We ran linear response in r2SCAN on AlMg2N2 in P-3m1 (spin-orbit: if heavy) and found that its λe-ph is 0.27.

We ran DFT-r2SCAN on Sc4N3 in C2/m and found that its B0 is 155 GPa.

In experiments on Ru (P63/mmc), the density is 12.36 g/cm³ (298 K, X-ray) and the cohesive energy is 651 kJ/mol (enthalpy of atomization at 298 K). We ran DFT-r2SCAN on hcp Ru in P63/mmc and found that its crystallographic density Dx is 12.44 g/cm³, its E_hull (compound itself excluded from the hull) is 1 meV/atom, its crystal binding energy relative to isolated atoms is 6.30 eV atom⁻¹ and its electronic density of states at the Fermi level N(EF) is 0.77 per eV per atom.

Experimentally, MnNb2O6 (Pbcn) has a volume of 11.73 Å³/atom (diffraction). When MnNb2O6 in Pbcn is calculated with r2SCAN+U, the atomic volume is 12 Å3/atom.

When As3Cu2PSi2 in Pmn21 is calculated with DFT-r2SCAN, the plasma frequency along the a axis is 4.10 eV, the b-axis plasma frequency is 2.88 eV and the c-axis plasma energy ħω_p is 2.80 eV.

In the lab, AlH2KMg3O12Si3 (phlogopite, C2/m) shows a static permittivity of 6 (at 1 GHz, natural mica). We ran DFT-r2SCAN on AlH2KMg3O12Si3 in P1 and found that its static relative permittivity is 6.

When Al3Hf2Sc4Tc3 in P-3m1 is calculated with DFT-r2SCAN, the ΔHf is -0.5 eV atom⁻¹.

When Nd3Ni2O9Ta in P21/c is calculated with r2SCAN+U, the ΔHf is -3.0 eV atom⁻¹.